Calculated properties

Task: estimate the mBJ result for tetragonal Mo1 O5 V1 (P4/n).
Answer: largest local magnetic moment (spin contribution) 0.945 μ_B
Experiment gives it an ordered moment of 0.41 μB (for V, 2 K, neutron powder diffraction).

Task: estimate the HSE06+D3(BJ) result for Li2IrBr6 (P-31m).
Answer: largest local magnetic moment (spin contribution) 0.650 μ_B

Task: estimate the r2SCAN+rVV10 result for the (11-20) surface of CsMnVCl6 (P312) (6.3 Å film).
Answer: largest local magnetic moment (spin contribution) 4.392 μ_B

Task: estimate the DFT (LDA) result for tetragonal Mn1 S4 Sc2 (I4<sub>1</sub>/amd) (remark: not the ground state).
Answer: largest local magnetic moment (spin contribution) 4.321 μ_B
In the lab, Mn1 S4 Sc2 (cubic spinel, Fd-3m) shows an ordered moment of 5.27 μB (single crystal, for Mn, 1.38 K, single-crystal neutron diffraction refinement).

Q: What does PBEsol+SOC give for orthorhombic Br4 Fe1 Na2 (Cmmm)?
A: The largest local magnetic moment (spin contribution) is 3.488 μ_B and the maximum absolute m<sub>orb</sub> over all atomic sites is 0.141 μ_B.

Q: What does DFT-PBEsol give for PbFCl-type NdSeF(100) surface (6.0-Å-thick slab)?
A: The largest local magnetic moment (spin contribution) is 3.032 μ_B.

Task: estimate the PBEsol+SOC result for Cs2NiPdC4N4Br2 (I4/mmm).
Answer: largest local magnetic moment (spin contribution) 1.440 μ_B and maximum absolute m<sub>orb</sub> over all atomic sites 0.104 μ_B

Task: estimate the HSE06+D3 result for monoclinic Cl6 H1 Os1 (C2/m).
Answer: largest local magnetic moment (spin contribution) 2.047 μ_B

Task: estimate the DFT-r2SCAN result for rhombohedral Ba1 F6 V1(11-20) surface (R-3) (3.7-Å-thick slab).
Answer: largest local magnetic moment (spin contribution) 0.966 μ_B

Task: estimate the PBEsol+SOC result for tetragonal Cs3 H5 Mn1 (I4/mcm).
Answer: largest local magnetic moment (spin contribution) 4.126 μ_B and maximum absolute m<sub>orb</sub> over all atomic sites 0.001 μ_B

Q: What does DFT-HSE06 give for tetragonal Cl3 I1 O4 Pu4 (I4mm)?
A: The largest local magnetic moment (spin contribution) is 4.353 μ_B.

Task: estimate the DFT-HSE06 result for orthorhombic O4 Ti1 V1(100) surface (Pmma) (7.6-Å-thick slab) (remark: doubtful: the result may have an error that comes from the set-up or the analysis).
Answer: largest local magnetic moment (spin contribution) 1.207 μ_B

Q: What does DFT-r2SCAN give for CrVP2O8F2 (P-1)?
A: The largest local magnetic moment (spin contribution) is 2.663 μ_B.

Task: estimate the DFT-HSE06 result for BaCo3NiO8 (R-3m).
Answer: largest local magnetic moment (spin contribution) 0.286 μ_B

Q: What does DFT-PBEsol give for tetragonal Cu4 Ni4 Pd1(001) surface (I4/mmm) (3.5-Å-thick slab)?
A: The largest local magnetic moment (spin contribution) is 0.635 μ_B.

Q: What does DFT-PBEsol give for Ba4CoTaO8 (Cmmm)?
A: The largest local magnetic moment (spin contribution) is 0.000 μ_B.

Task: estimate the DFT-r2SCAN result for tetragonal Mg3 Rh1 Sc4(110) surface (P4/mmm) (6.9-Å-thick slab) (remark: doubtful).
Answer: largest local magnetic moment (spin contribution) 0.288 μ_B

Q: What does HSEsol give for tetragonal Gd1 Nb1 O4(001) surface (I4<sub>1</sub>/a) (8.3-Å-thick slab)?
A: The largest local magnetic moment (spin contribution) is 6.937 μ_B.

Task: estimate the HISS result for Mn2SnF6 (P-31m).
Answer: largest local magnetic moment (spin contribution) 4.472 μ_B

Q: What does AM05 give for B2 ScCo (remark: doubtful: the moment doesn't fit the electron count, so bands are partly filled on this k-mesh)?
A: The largest local magnetic moment (spin contribution) is 0.109 μ_B.

Task: estimate the r2SCAN+rVV10 result for monoclinic Cr9 Li1 Si17 (C2).
Answer: largest local magnetic moment (spin contribution) 0.703 μ_B

Q: What does HISS give for trigonal Mo3 S5 Se3 V1 (P3m1)?
A: The largest local magnetic moment (spin contribution) is 1.213 μ_B.

Task: estimate the DFT-PBEsol result for tetragonal Mn1 Se4 Si1 Tl2(100) surface (I-42m) (4.0-Å-thick slab) (remark: not the ground state).
Answer: largest local magnetic moment (spin contribution) 4.221 μ_B

Task: estimate the DFT-r2SCAN result for tetragonal Ir1 O4 Rb4(100) surface (I4/m) (16.3-Å-thick slab) (remark: not the ground state).
Answer: largest local magnetic moment (spin contribution) 1.360 μ_B